Computed values

We ran PET-OMat-S (machine-learned potential) on Pd2Co8Ni in C2/m and found that its shear modulus (Hill average) is 79.23 GPa, its Young's modulus (Hill average) is 206.2 GPa, its Poisson's ratio (Hill average) is 0.301, its longitudinal speed of sound in a polycrystal is 5.400 km/s, its transverse speed of sound in a polycrystal is 2.882 km/s and its elastic Debye temperature is 421.5 K.
When CeZnGe in P63/mmc is calculated with SevenNet-l3i5 (machine-learned potential), the shear modulus (Hill average) is 32.31 GPa, the Young's modulus (Hill average) is 83.29 GPa, the elastic constant C11 is 122.5 GPa, the elastic constant C12 is 49.93 GPa, the elastic constant C13 is 45.69 GPa and the elastic constant C33 is 79.24 GPa.
When CrFe3Se4 in P-43m is calculated with MACE-MPA-0 (machine-learned potential), the shear modulus (Hill average) is 12.46 GPa, the Young's modulus (Hill average) is 33.28 GPa, the elastic constant C11 is 53.41 GPa, the elastic constant C12 is 23.68 GPa, the elastic constant C44 is 11.08 GPa and the Poisson's ratio (Hill average) is 0.335.
When Hf2VMoN2 in Amm2 is calculated with PET-OMat-S (machine-learned potential), the shear modulus (Hill average) is 87.17 GPa, the Young's modulus (Hill average) is 230.3 GPa, the Poisson's ratio (Hill average) is 0.321, the longitudinal speed of sound in a polycrystal is 5.493 km/s, the transverse speed of sound in a polycrystal is 2.820 km/s and the elastic Debye temperature is 395.6 K.
When ZrMo2 (Fd-3m) is measured, the shear modulus is 66.1 GPa (longitudinal and transverse sound velocities). When C15 ZrMo2 in Fd-3m is calculated with MACE-MPA-0 (machine-learned potential), the shear modulus (Hill average) is 62.04 GPa, the Young's modulus (Hill average) is 165.6 GPa, the elastic constant C11 is 228.2 GPa, the elastic constant C12 is 136.2 GPa, the elastic constant C44 is 75.79 GPa and the Poisson's ratio (Hill average) is 0.335.
We ran PET-OMat-S (machine-learned potential) on V4W5 in I4/mmm and found that its shear modulus (Hill average) is 73.12 GPa, its Young's modulus (Hill average) is 199.2 GPa, its elastic constant C11 is 365.9 GPa, its elastic constant C12 is 178.0 GPa, its elastic constant C13 is 176.2 GPa and its elastic constant C33 is 367.8 GPa.
When HgZn3Se4 in P-4m2 is calculated with PET-OMat-S (machine-learned potential), the shear modulus (Hill average) is 23.27 GPa, the Young's modulus (Hill average) is 60.74 GPa, the elastic constant C11 is 87.74 GPa, the elastic constant C12 is 24.73 GPa, the elastic constant C13 is 42.67 GPa and the elastic constant C33 is 72.12 GPa.
When InAl4Sb2As3 in I-4m2 is calculated with SevenNet-0 (machine-learned potential), the shear modulus (Hill average) is 21.55 GPa, the Young's modulus (Hill average) is 56.97 GPa, the elastic constant C11 is 83.69 GPa, the elastic constant C12 is 30.76 GPa, the elastic constant C13 is 43.03 GPa and the elastic constant C33 is 79.18 GPa.
Experimentally, Ar (solid, Fm-3m) has a shear modulus of 1 GPa (76.8 K, Hill average of single-crystal elastic constants), a Young's modulus of 3.5 GPa (0 K) and a Poisson's ratio of 0.261 (76.8 K, Hill average of single-crystal elastic constants). We ran r2SCAN+D3(BJ) on argon in R-3m and found that its shear modulus (Hill average) is 1.90 GPa, its Young's modulus (Hill average) is 4.74 GPa, its energy relative to the fcc structure is 0.00 meV/atom and its Poisson's ratio (Hill average) is 0.249.
We ran PET-MAD-S 1.6 (machine-learned potential) on Hg3Zn3SSe5 in P3m1 (on the lattice of Hg3Cd3SSe5) and found that its shear modulus (Hill average) is 19.84 GPa, its Young's modulus (Hill average) is 49.01 GPa, its elastic constant C11 is 55.69 GPa, its elastic constant C12 is 19.38 GPa, its elastic constant C13 is 13.45 GPa and its elastic constant C33 is 74.36 GPa.
We ran SevenNet-l3i5 (machine-learned potential) on Ca2BiSbO6 in C2/m and found that its shear modulus (Hill average) is 48.81 GPa, its Young's modulus (Hill average) is 129.9 GPa, its Poisson's ratio (Hill average) is 0.330, its longitudinal speed of sound in a polycrystal is 5.739 km/s, its transverse speed of sound in a polycrystal is 2.889 km/s and its elastic Debye temperature is 396.5 K.
When Hg4SSe3 in P3m1 is calculated with PBEsol, the shear modulus (Hill average) is 14.16 GPa, the Young's modulus (Hill average) is 38.97 GPa, the elastic constant C11 is 72.44 GPa, the elastic constant C12 is 46.31 GPa, the elastic constant C13 is 37.90 GPa and the elastic constant C33 is 85.03 GPa.
When AuZn5 in P-62m is calculated with PET-MAD-S 1.6 (machine-learned potential), the shear modulus (Hill average) is 35.47 GPa, the Young's modulus (Hill average) is 94.20 GPa, the energy relative to the Cmmm structure is -32.22 meV/atom, the Poisson's ratio (Hill average) is 0.328, the longitudinal speed of sound in a polycrystal is 3.733 km/s and the transverse speed of sound in a polycrystal is 1.889 km/s.
When LiCrTe2 in P-3m1 is calculated with WC, the shear modulus (Hill average) is 26.96 GPa, the Young's modulus (Hill average) is 67.12 GPa, the elastic constant C11 is 95.08 GPa, the elastic constant C12 is 31.01 GPa, the elastic constant C13 is 28.46 GPa and the elastic constant C33 is 49.37 GPa.
We ran r²SCAN on Al7AsSb6 in I-4m2 and found that its shear modulus (Hill average) is 33.78 GPa, its Young's modulus (Hill average) is 84.86 GPa, its elastic constant C11 is 109.2 GPa, its elastic constant C12 is 22.82 GPa and its elastic constant C13 is 42.20 GPa.
We ran PET-OMat-S (machine-learned potential) on K2PbMnV2O8 in P-3m1 and found that its shear modulus (Hill average) is 26.70 GPa, its Young's modulus (Hill average) is 70.33 GPa, its elastic constant C11 is 103.1 GPa, its elastic constant C12 is 50.83 GPa, its elastic constant C13 is 32.43 GPa and its elastic constant C33 is 140.1 GPa.